Simulation summary

1. FeCoPtNi in Pmmm, +2% [010] uniaxial strain: DFT (r2SCAN) net spin moment 1.50 μB per atom; vs lab value: unstrained FeCoPtNi (alloy, Fm-3m): saturation moment per atom 1.452 μB (50 K, isothermal magnetization)
2. PdNi2 in P6_3/mmc: WC net spin moment 0.50 μB per atom
3. MnCr2O4 in I41/amd: DFT (r2SCAN) net spin moment 0.00 μB per atom; vs lab value: MnCr2O4 (spinel, Fd-3m): saturation moment per atom 0.171 μB
4. Mn2Ta2O7 in Fd-3m, under biaxial strain of +1.6% in the (001) plane, other dimensions fixed: DFT-PBE (remark: not the ground state) net spin moment 0.91 μB per atom